Computed values

Formula  Space group  System  Method  Remark  Result  observed
tetragonal PbTiO3  P4mm  -  GGA-PBEsol  -  hole mass (harmonic mean over directions) 0.477 m_e  -
Ga2 N3 Sc1  #119  keeping the Ga2AlN3 lattice  optB88-vdW  -  hole mass (harmonic mean over directions) 0.930 m_e  -
ordered Ga0.5Al0.5N  #160  (0001)-plane biaxial strain: +0.8%  r²SCAN  -  hole mass (harmonic mean over directions) 0.569 m_e; energy relative to the unstrained cell 2.025 meV/atom; mean in-plane stress, positive in tension 3.884 GPa  -
Na2Te  Fm-3m  -  PBE+D3(BJ)  -  hole mass (harmonic mean over directions) 0.634 m_e  -
B3SbAs2  Imm2  -  GGA-PBEsol  -  hole mass (harmonic mean over directions) 0.226 m_e; shear modulus (Hill average) 110.2 GPa; Young's modulus (Hill average) 256.4 GPa; highest zone-centre vibration of the computed cell 687.9 cm⁻¹; energy of mixing from BAs and BSb in the F-43m structure 36.25 meV/atom; Poisson's ratio (Hill average) 0.163  -
Al3 As1 Sb2  #156  +3% [0001] uniaxial strain  LAK  -  hole mass (harmonic mean over directions) 0.211 m_e; energy relative to the unstrained cell 8.710 meV/atom; uniaxial stress, positive in tension 3.257 GPa  -
Na3Li3Sb2  P-6m2  -  GGA-PBEsol  -  hole mass (harmonic mean over directions) 0.316 m_e; shear modulus (Hill average) 12.81 GPa; Young's modulus (Hill average) 32.66 GPa; highest zone-centre vibration of the computed cell 312.8 cm⁻¹; Poisson's ratio (Hill average) 0.275; longitudinal speed of sound in a polycrystal 3.819 km/s  -
ordered Mg0.5Zn0.5Se  #156  -  SCAN  -  hole mass (harmonic mean over directions) 0.400 m_e  -
3C-SiC  F-43m  -  DFT-LDA  -  hole mass (harmonic mean over directions) 0.516 m_e  hole mass = 0.45 m_e (3C)
antifluorite Rb2S  Fm-3m  +2.25% uniaxial strain along [001], other dimensions held  GGA-PBEsol  doubtful  hole mass (harmonic mean over directions) 2.488 m_e  -
marcasite-type osmium diphosphide  #58  -  DFT-LDA  doubtful  hole mass (harmonic mean over directions) 1.169 m_e  -
ZB indium(III) phosphide  -  -  PBEsol+D3(BJ)  -  hole mass (harmonic mean over directions) 0.130 m_e  hole mass = 0.6 m_e (298 K, density-of-states)
wurtzite boron monophosphide  -  -  r²SCAN  -  hole mass (harmonic mean over directions) 0.343 m_e  -
ilmenite magnesium metastannate  -  -  GGA-PBEsol  doubtful  hole mass (harmonic mean over directions) 1.811 m_e  -
Hf1 Pt1 Si1  #216  (001)-plane biaxial strain: -1.2%  GLLB-SC  -  hole mass (harmonic mean over directions) 0.421 m_e  -
antifluorite dilithium telluride  #225  -  GGA-PBE  -  hole mass (harmonic mean over directions) 0.472 m_e  -
NaCl-type strontium monotelluride  -  (001)-plane biaxial strain: +1.6%  WC  -  hole mass (harmonic mean over directions) 0.335 m_e; energy relative to the unstrained cell 4.678 meV/atom; mean in-plane stress, positive in tension 1.379 GPa  -
indium monochloride  #225  -  TASK  -  hole mass (harmonic mean over directions) 0.407 m_e  -
rutile stannic oxide  -  at a pressure of 3 GPa  DFT-LDA  -  hole mass (harmonic mean over directions) 1.358 m_e  -
Al1 H1 O2  #31  -  GGA-PBEsol  -  hole mass (harmonic mean over directions) 1.136 m_e; shear modulus (Hill average) 152.2 GPa; Young's modulus (Hill average) 355.9 GPa; Poisson's ratio (Hill average) 0.169; longitudinal speed of sound in a polycrystal 10.34 km/s  shear modulus = 145.2 GPa (single crystal, Brillouin scattering), longitudinal speed of sound = 10.04 km/s (single crystal, 295 K, Brillouin scattering)
titanium orthosilicate  #216  -  LDA+U  doubtful  hole mass (harmonic mean over directions) 1.610 m_e  -
BN  F-43m  +2.4% uniaxial strain along [110]  GGA-PBEsol  -  hole mass (harmonic mean over directions) 0.548 m_e; energy relative to the unstrained cell 8.521 meV/atom; uniaxial stress, positive in tension 20.15 GPa  -
minrecordite CaZnC2O6  -  -  rSCAN  -  hole mass (harmonic mean over directions) 2.246 m_e  -
zinc-blende gallium(III) phosphide  -  (001)-plane biaxial strain: -0.75%  GGA-PBEsol  -  hole mass (harmonic mean over directions) 0.208 m_e; shear modulus (Hill average) 52.99 GPa; Young's modulus (Hill average) 132.4 GPa; energy relative to the unstrained cell 1.041 meV/atom; mean in-plane stress, positive in tension -1.079 GPa  unstrained GaP (F-43m): hole mass = 0.67 m_e (300 K), shear modulus = 56.5 GPa, Young's modulus = 140 GPa